Computed values

| crystal | symmetry | system | theory | result | observed |
|---|---|---|---|---|---|
| BiTeCl | P6_3mc | - | r²SCAN+rVV10 | lattice thermal conductivity in its best direction at 300 K by the Boltzmann equation in r2SCAN 3.33 W/(m K) | - |
| Nd3Rh3Si | C2/m | - | DFT-r2SCAN | volume 21.8 Å³/atom | - |
| tetragonal spinel CuCr2O4 | - | start: HSE06 | spin-polarised G₀W₀@HSE06 (with r²SCAN+U's spin-orbit coupling added) | band gap by G0W0 from HSE06 with spin-orbit coupling 2.69 eV; splitting of the conduction edge between the spins by G0W0 from HSE06 with spin-orbit coupling 1.60 eV; margin from the conduction edge up to the lowest empty d level by G0W0 from HSE06 with spin-orbit coupling 0.00 eV | - |
| Cu2SiSe2S | Cmc21 | - | Boltzmann equation in r²SCAN | share of the lattice thermal conductivity that is tunnelling between modes at 300 K by the Boltzmann equation in r2SCAN 2.58 %; ratio of the best direction's lattice thermal conductivity to the worst's at 300 K by the Boltzmann equation in r2SCAN 1.18; lattice thermal conductivity in its worst direction at 300 K by the Boltzmann equation in r2SCAN 3.95 W/(m K); mean width of the phonons, as a share of their frequency, at 300 K by the Boltzmann equation in r2SCAN 3.28 %; mean lattice thermal conductivity at 300 K by the Boltzmann equation in r2SCAN 4.19 W/(m K) | - |
| Ti4MoN4 | I4/m | - | r²SCAN, from the optical spectrum | plasma energy of the free electrons 3.66 eV | - |
| kesterite-type Cu2ZnGeS4 | - | - | AMSET without the carriers' screening of phonons (r²SCAN's bands fitted to HSE06's, with spin-orbit coupling) | mobility of holes at 600 K by AMSET 23 cm²/(V s); peak power factor with holes at 600 K by AMSET 30.9 μW/(cm K²); Seebeck coefficient with 10¹⁹ holes per cm³ at 600 K by AMSET 484 μV/K; peak figure of merit with holes at 600 K for an assumed lattice 0.98; mobility of holes at 600 K by AMSET along the second-best axis 22 cm²/(V s); rate at which polar phonons scatter holes in the pure crystal at 600 K 82.6 per ps | - |
| corundum-type V2O3 | R-3c | - | DFT-r2SCAN | volume 9.9 Å³/atom | volume 9.88 Å³/atom (diffraction) |
| MgAl2SiN4 | I-42m | (102) surface | r²SCAN+rVV10 | ionization energy 5.21 eV | - |
| ZrNbHgC | P-3m1 | - | Eliashberg theory (on r²SCAN's linear response, with PBEsol's spin-orbit correction) | Sommerfeld coefficient γ in r2SCAN, with any correction for spin-orbit coupling 4.00 mJ/(mol K²); superconducting temperature by anisotropic Eliashberg theory in r2SCAN, with any correction for spin-orbit coupling 0.0 K; electron-phonon coupling λ 0.29; superconducting temperature by isotropic Eliashberg theory in r2SCAN, with any correction for spin-orbit coupling 0.0 K; product of λ and the phonons' mean square energy in r2SCAN, with any correction for spin-orbit coupling 231 meV²; logarithmic mean energy of the phonons that couple 16.1 meV | - |
| VO | Pmmn | - | harmonic phonons in HSE06 (as a correction to r²SCAN's, with PBEsol+U's Born charges) | mean phonon frequency by HSE06 350 cm⁻¹; zero-point energy by HSE06 65.1 meV per atom; lowest phonon among the waves that double the cell (negative if imaginary) by HSE06 137 cm⁻¹; top of the phonon spectrum by HSE06 621 cm⁻¹; root-mean-square displacement of O along one axis at 0 K by HSE06 0.0515 Å; mean force constant of O by HSE06 190 N/m | - |
| γ-Y2Si2O7 | - | - | DFT-r2SCAN | net moment 0.00 μB/atom | - |
| GeSiS3 | P21/c | - | DFT-r2SCAN | volume 24.6 Å³/atom | - |
| Sr4Te3 | R-3m | - | rev-vdW-DF2 | energy of formation -1.48 eV/atom | - |
| chalcopyrite AgGaTe2 | - | - | DD-RSH-CAM with spin-orbit coupling | calculated band gap 1.25 eV | band gap 1.15 eV |
| Li8TaNb7O24 | R3 | - | DFT-HSE06 | energy of formation -2.68 eV/atom | - |
| LaRh3B2 | P6/mmm | - | DFT-r2SCAN | density 9.52 g/cm³; energy above competing phases 20 meV/atom; cohesive energy 6.16 eV/atom; states at Fermi level 0.49 per eV per atom | - |